Computed values

Q: What does DFT (r2SCAN) give for BaMg3SnN4 [Cm]?
A: The ε_s is 17.3.

Q: What does SCAN give for ordered Mg0.5Zn0.5S0.25Te0.75 [Pmm2]?
A: The electron effective mass is 0.18 mₑ.

Q: What does hybrid DFT (HSE06) give for O8 Sr3 Ta2 [R-3m]?
A: The calculated E_g is 5.77 eV.

Task: estimate the DFT (LDA) result for Ga3 Ti2 Zn1 [R-3m].
Answer: electronic density of states near the Fermi level (within about 0.2 eV) 0.629 states/eV per atom

Task: estimate the hybrid DFT (HSE06) result for Ag2 Cu3 In1 [P-62m].
Answer: electronic density of states near the Fermi level (within about 0.2 eV) 0.249 states/eV per atom

Q: What does DFT (r2SCAN) give for NbPd [Pmma]?
A: The electronic density of states near the Fermi level (within about 0.2 eV) is 0.922 states/eV per atom, the avg. Fermi velocity v_F is 3.981 10⁵ m/s, the orientationally averaged unscreened plasma frequency is 5.652 eV and the bulk resistivity × MFP, directional mean is 8.300 10⁻¹⁶ Ω m².

Experimentally, unstrained Au0.5Pt0.5 (alloy) has a band gap of 0 eV (metallic, no gap).
Task: estimate the BLYP result for Au1 Pt1 [R-3m] (same cell size and shape as PtPd).
Answer: calculated E_g 0.00 eV

Q: What does MACE-MPA-0 (machine-learned potential) give for Ca1 N1 Ni2 Si2 [I4/mmm]?
A: The compression modulus is 85 GPa.

Task: estimate the DFT (r2SCAN) result for Ga1 In1 O7 Zn4 [P6_3/mmc] (-1.2% biaxial strain parallel to (0001)).
Answer: lowest zone-center optical phonon frequency (negative if imaginary) 25.00 cm⁻¹, ⟨ε_∞⟩ 4.130 and zero-frequency electronic refractive index (directional average) 2.032

Q: What does DFT-PBEsol give for orthorhombic Cu3AsS4 (+0.5% biaxial strain parallel to (100))?
A: The lowest zone-center optical phonon frequency (negative if imaginary) is 61.49 cm⁻¹.

Q: What does SevenNet-0 (machine-learned potential) give for Cl1 Cs1 K1 O2 [Cm]?
A: The compression modulus is 13 GPa.

Q: What does DFT (r2SCAN) give for BaCaAu4Si4 [Cmmm] (remark: without LO-TO splitting)?
A: The highest optical phonon frequency at Γ is 392 cm⁻¹.

Task: estimate the DFT (r2SCAN) result for Br1 Cl1 Sr1 [P4/mmm] ((2+2) SL).
Answer: calculated E_g 4.75 eV

In the lab, BN (hexagonal layered, P63/mmc) shows a smallest direct gap of 6.36 eV (film, 300 K, photocurrent excitation spectroscopy).
Task: estimate the DFT (LDA) result for zinc-blende BN (+1% biaxial strain parallel to (111)).
Answer: calculated direct gap E_g,dir 8.653 eV

Task: estimate the DFT (r2SCAN) result for N3 Nb2 Ta1 [P6_3/mmc].
Answer: ab-plane electron-phonon resistivity at 300 K 23.19 μΩ cm, c-axis resistivity due to electron-phonon scattering at 300 K 22.82 μΩ cm, electron-phonon coupling strength λ 0.194 and mean free path l_e of conduction electrons at 300 K 13.40 nm

Task: estimate the HSE12s+SOC result for Ba1 Cu1 Ir2 [R3m] (-2.4% biaxial strain parallel to (0001)).
Answer: average volume per atom 21.8 Å³/atom

Q: What does r²SCAN+rVV10 give for Ca2 O4 Pt1 [Imma]?
A: The average volume per atom is 13.9 Å³/atom.

Q: What does DFT (r2SCAN) give for As1 B2 K1 O6 [R-3]?
A: The lowest zone-center optical phonon frequency (negative if imaginary) is 122.9 cm⁻¹, the ⟨ε_∞⟩ is 2.818, the zero-frequency electronic refractive index (directional average) is 1.679 and the Δn (n_e − n_o) is -0.197.

Task: estimate the EAM (force field) result for Ta1 W3 [Ama2].
Answer: compression modulus 241 GPa

Q: What does HSE12 give for In2GaAs2Sb [P3m1] (-1.6% uniaxial strain along [0001])?
A: The calculated E_g is 0.00 eV.

Task: estimate the BEEF-vdW result for Br3 Cl1 Ge1 Rb2 [Immm].
Answer: lowest zone-center optical phonon frequency (negative if imaginary) -132.5 cm⁻¹

Q: What does DFT (LDA) give for N2 Si1 Zn1 [R-3m] (uniaxial strain ε = +0.5% along [11-20])?
A: The average volume per atom is 8.4 Å³/atom.

Experimentally, unstrained GaN (wurtzite, P63mc) has a band gap of 3.4 eV (at Γ).
Task: estimate the AM05 result for wurtzite GaN (+3% biaxial strain in (11-20), no Poisson relaxation).
Answer: calculated direct gap E_g,dir 1.477 eV

Task: estimate the PET-OMat-S (machine-learned potential) result for Cu2 Na1 Se2 Tl1 [P-3m1].
Answer: lowest zone-center optical phonon frequency (negative if imaginary) 39.56 cm⁻¹

Q: What does DFT (r2SCAN) give for Mg2 Pd3 Sn1 [P-3m1]?
A: The electronic density of states near the Fermi level (within about 0.2 eV) is 0.330 states/eV per atom, the orientationally averaged unscreened plasma frequency is 6.978 eV, the free-carrier plasma energy in the ab plane is 6.992 eV, the intraband plasma frequency ω_p (E ∥ c) is 6.949 eV, the bulk resistivity × MFP, directional mean is 9.913 10⁻¹⁶ Ω m² and the basal-plane ρλ is 9.664 10⁻¹⁶ Ω m².

Q: What does DFT (r2SCAN) give for MgZn4S4Se [Imm2]?
A: The lowest zone-center optical phonon frequency (negative if imaginary) is 58.13 cm⁻¹, the directionally averaged lattice thermal conductivity κ_L at 300 K is 13.09 W/(m K) and the direction-averaged lattice contribution to the thermal conductivity at 300 K with every element isotopically pure is 13.59 W/(m K).

Q: What does DFT (r2SCAN) give for Ga2Al2AsSb3 [Cm]?
A: The lowest zone-center optical phonon frequency (negative if imaginary) is 51.21 cm⁻¹.

Task: estimate the DFT-PBEsol result for Ag1 Ba1 Ge1 Na1 Se4 [I-4] (remark: without LO-TO splitting).
Answer: highest optical phonon frequency at Γ 268 cm⁻¹

Q: What does TPSS give for As1 In2 O8 W1 [Cmmm]?
A: The electronic density of states near the Fermi level (within about 0.4 eV) is 0.115 states/eV per atom.

Q: What does DFT-PBEsol give for Cu1 Mo1 Ru1 W1 [Pmm2]?
A: The intrinsic resistivity at 300 K is 28.2 μΩ cm.

Q: What does PET-OMat-S (machine-learned potential) give for Al7 Mg1 Y2 [P-4m2] (remark: without LO-TO splitting)?
A: The highest optical phonon frequency at Γ is 407 cm⁻¹.

Q: What does r²SCAN+D3(BJ) give for La1 Nb1 S4 [P2/c] (remark: doubtful)?
A: The orientationally averaged effective hole mass (harmonic average) is 0.619 mₑ.